First-principles data

InAl₄P₄Sb (R3m, rhombohedral) by r2SCAN → lowest zone-center optical phonon frequency (negative if imaginary) 46.63 1/cm, average κ_L at room temperature 33.54 W m-1 K-1, in-plane (⊥ c) lattice thermal conductivity at room temperature 41.76 W m-1 K-1, lattice thermal conductivity (κ_xx + κ_yy + κ_zz)/3 at room temperature with one isotope per element 33.89 W m-1 K-1
zinc diphosphide (ZnP₂) (Pna2₁, orthorhombic) by PET-MAD-S 1.6 (machine-learned potential) (remark: without LO-TO splitting) → ω_max(Γ) 455 1/cm
Ca2Al2S5 (Ima2) by HSE06 (remark: doubtful) → hole conductivity effective mass (directional harmonic mean) 0.631 m0
MgZn₂O₃ (P3m1, trigonal) by LDA → average volume per atom 11.4 Å³ per atom
Cu2PbSeTe2 (Cmc21) by PBEsol → B_0 52 GPa
Ba₃InO (Pm-3m, cubic), (001) plane strained biaxially by +3% by TM → density of electronic states g(E) within roughly 0.2 eV on either side of the Fermi level 0.932 states/eV per atom, strain-induced change in total energy 8.079 meV atom⁻¹, half-trace of the in-plane stress tensor (compression negative) 1.311 GPa
C54 titanium disilicide by LDA → density of electronic states g(E) within roughly 0.2 eV on either side of the Fermi level 0.376 states/eV per atom
RaCd₂Sb₂ (P-3m1, trigonal) by LDA+SOC → average volume per atom 31.7 Å³ per atom
SrGeP2 (I-42d) by r2SCAN-L → formation energy per atom -0.64 eV atom⁻¹
Na2AsPS4 (P1) by HSE06 (remark: doubtful: it includes the strain energy of another functional's geometry) → mixing energy relative to NaAsS₂ and NaPS₂ in the Cc structure -0.593 meV atom⁻¹
Ag2HfSeTe2 (Cmc21) by HSE06 → formation energy per atom -0.61 eV atom⁻¹
CsKAuP (Ama2, orthorhombic) by PBEsol → effective mass of electrons 0.63 m0
TiRuWN₃ (P-6, hexagonal) by r2SCAN → average volume per atom 9.8 Å³ per atom
Mg₄RhAg (P4/mmm, tetragonal), under an applied pressure of 1.5 GPa by PBEsol → lowest zone-center optical phonon frequency (negative if imaginary) 68.45 1/cm
SiGe (R-3m) by r2SCAN → theoretical direct gap E_g,dir 1.003 eV
ordered Si₀.₅Sn₀.₅ (P6₃mc, hexagonal), (0001) plane strained biaxially by -1% by GFN1-xTB (tight binding) → strain-induced change in total energy 1.824 meV atom⁻¹, half-trace of the in-plane stress tensor (compression negative) -1.073 GPa
TiPb₂S₃Se₃ (P3m1, trigonal) by r2SCAN+D3(BJ) → density ρ 6.056 g/cm3, mean nearest-neighbor separation 2.644 Å, unit cell dimension a 3.756 Å, c-axis lattice parameter 17.84 Å, average distance from the Pb site to its 6 nearest neighbors 2.718 Å
CrGeN2 (P63/mmc) by r2SCAN → formation energy per atom 0.01 eV atom⁻¹
ordered Ta₀.₆Nb₀.₄ (R-3m, rhombohedral), constrained to the Ta₃Mo₂ lattice by PBEsol → theoretical electronic band gap 0.00 eV
Al₃NPAs (P3m1, trigonal) by HSE06 (remark: doubtful: the gap is so narrow that the bands may be inverted) → effective mass of electrons 0.16 m0
KNaI₂Cl₄ (P-1, triclinic) by PET-MAD-S 1.6 (machine-learned potential) → B_0 12 GPa
Sr₂RhGa (R3m, rhombohedral) by PBEsol → electron-phonon resistivity at 300 K 25.5 micro-ohm cm
CoCu₄In (F-43m, cubic) by PET-OMat-S (machine-learned potential) (remark: not the ground state) → lowest zone-center optical phonon frequency (negative if imaginary) 49.61 1/cm
ordered Ti₁.₅Hf₀.₅Cu (P4/mmm, tetragonal) by PBEsol+SOC → density of electronic states g(E) within roughly 0.2 eV on either side of the Fermi level 1.089 states/eV per atom, maximum atom-resolved spin moment 0.654 μ_B, maximum absolute local orbital moment 0.004 μ_B
Hf₃TiCN₃ (Pmmm, orthorhombic) by LDA → density of electronic states g(E) within roughly 0.2 eV on either side of the Fermi level 0.355 states/eV per atom
Ag₄C₂S₃O₃ (Pm, monoclinic) by r2SCAN+D4 (remark: doubtful: the cell and its end members may not have kept one structure) → mixing energy relative to Ag₂CO₃ and Ag₂CS₃ in the P21/m structure -7.985 meV atom⁻¹
Ca3Al2O6 (I4/mmm) by MACE-MPA-0 (machine-learned potential) → average volume per atom 11.9 Å³ per atom [lab value: Ca3Al2O6 (Pm-3m): volume 13.43 Å³/atom (diffraction)]
Au₂HgTe₂ (Pmmn, orthorhombic) by PBEsol (remark: doubtful) → density of electronic states g(E) within roughly 0.2 eV on either side of the Fermi level 0.396 states/eV per atom
Be₄Se₃O (P-43m, cubic) by AM05 → lowest zone-center optical phonon frequency (negative if imaginary) 144.6 1/cm, direction-averaged optical dielectric constant 6.121, static refractive index n(0) averaged over directions 2.474, birefringence (n_e − n_o) 0.000
K₃Na₆As₂P (Immm, orthorhombic), (010) plane strained biaxially by +3% by HSE06 (remark: without LO-TO splitting) → ω_max(Γ) 202 1/cm
ZrSeHI (Cm, monoclinic) by rVV10 → average volume per atom 21.3 Å³ per atom
Cd₃Be₂S₄Te (R3m, rhombohedral) by HSE06 → theoretical electronic band gap 1.91 eV